Calculated properties

At the RS-DDH level, AlB7N8 (space group P3m1) (+1% biaxial strain in the (0001) plane, other dimensions held) shows a computed bandgap of 5.2 eV.
At the r2SCAN level, Ta₂V₃Ge (space group R3̄m, rhombohedral) shows a computed bandgap of 0.0 eV.
At the r2SCAN level, Ti₂PtS₄Se₂ (space group C2/m, monoclinic) shows a computed bandgap of 0.4 eV.
At the r2SCAN+rVV10+SOC level, Mg₂Cd₂HgTe₅ (space group R3m, rhombohedral) (under an applied pressure of 3 GPa) shows a computed bandgap of 0.8 eV.
At the HISS+SOC level, HfTa₂C₂ (space group Immm, orthorhombic) shows a computed bandgap of 0.0 eV.
According to HSE06, ordered In₀.₈Al₀.₂N (space group R3m, rhombohedral) has a computed bandgap of 1.0 eV.
According to HSE06+D3, berndtite (SnS₂) (space group P3̄m1, trigonal) (biaxial ε∥ = -1.6%, (101̄0) plane) has a computed bandgap of 2.3 eV. As measured, unstrained SnS2 (P-3m1) has a band gap of 2.28 eV (single crystal, XPS and inverse photoemission).
At the HSE06 level, zincblende MgSe (biaxial ε∥ = +1.5%, (111) plane) shows a computed bandgap of 3.4 eV. Measurements on unstrained MgSe (zinc blende, F-43m) find a band gap of 4.05 eV (300 K).
According to AK13, Al5BN6 (space group P31m) (+3% uniaxial strain along [0001]) has a computed bandgap of 5.6 eV.
At the HSE06 level, Al₆N₅P (space group P31m, trigonal) shows a computed bandgap of 4.4 eV.
At the M06-2X level, Cd₅HgSe₄Te₂ (space group P3m1, trigonal) shows a computed bandgap of 3.0 eV.
According to HSE06, Li₃Sc₃Ag₃AlGa₂ (space group Imm2, orthorhombic) (remark: doubtful: the gap is so narrow that the bands may be crossed or inverted) has a computed bandgap of 0.1 eV.
At the DD-r2SCANH level, GeSe2 (space group C2221) (on the lattice of SiSe2) shows a computed bandgap of 2.4 eV. Experimentally, unstrained GeSe2 (amorphous) has an optical gap of 2.2 eV (optical absorption).
At the HSE06 level, ScPdAg (space group I4mm, tetragonal) shows a computed bandgap of 0.0 eV.
At the HSE06 level, Pt5In (space group P2/m) shows a computed bandgap of 0.0 eV.
According to LDA+U, BaCd₃O₄ (space group Cmmm, orthorhombic) has a computed bandgap of 0.0 eV.
At the HSE06 level, MoPd (space group Pmma, orthorhombic) shows a computed bandgap of 0.0 eV.
At the MS1 level, ordered HgS₀.₅Te₀.₅ (space group Pmn2₁, orthorhombic) (under an applied pressure of 1.5 GPa) shows a computed bandgap of 0.0 eV.
According to LDA, KAu₂PSe₄ (space group I222, orthorhombic) (under an applied pressure of 4.5 GPa) has a computed bandgap of 0.3 eV.
At the PBEsol+SOC level, CuAl2-type FeGe₂ (under an applied pressure of 9 GPa) shows a computed bandgap of 0.0 eV. In experiments on FeGe2 (I4/mcm) at ambient pressure, the band gap is 0 eV (metallic, no gap).
According to HSE06, Y₄InAl₂N₇ (space group R3m, rhombohedral) has a computed bandgap of 1.9 eV.
According to TM, L12 TaRh₃ has a computed bandgap of 0.0 eV.
At the OFR2 level, CuIn (space group C2/m) shows a computed bandgap of 0.0 eV.
According to sX-LDA, In₆PSb₅ (space group P3m1, trigonal) has a computed bandgap of 0.0 eV.
At the HSE06 level, LiIrTe2 (space group P-3m1) (+2.25% shear strain between [11-20] and [1-100]) shows a computed bandgap of 0.5 eV.
At the PBEsol level, In₂SSe₂ (space group I4₁md, tetragonal) shows a computed bandgap of 1.4 eV.
According to HSE06, YTaN₂O (space group Pmc2₁, orthorhombic) has a computed bandgap of 2.5 eV. Experiment gives YTaN2O (alloy, Pnma) a band gap of 2.1 eV (diffuse reflectance).
At the r2SCAN level, ordered Ga₀.₈Al₀.₂As (space group I4̄, tetragonal) shows a computed bandgap of 1.3 eV. Experiment gives Ga0.8Al0.2As (alloy, F-43m) a band gap of 1.7 eV (film, host layers of quantum well solar cell).
According to rSCAN, Cs₂KNaOI₂ (space group Immm, orthorhombic) (biaxial ε∥ = -2.4%, (001) plane) has a computed bandgap of 2.0 eV.
According to evGW@r2SCAN, Cs2MgTiTe4 (space group I-42m) has a computed bandgap of 3.6 eV.
According to PBEsol, Sn₂Se (space group P6₃/mmc, hexagonal) has a computed bandgap of 0.0 eV.
At the HISS level, L12 TaIr₃ (under an applied pressure of 2 GPa) shows a computed bandgap of 0.0 eV.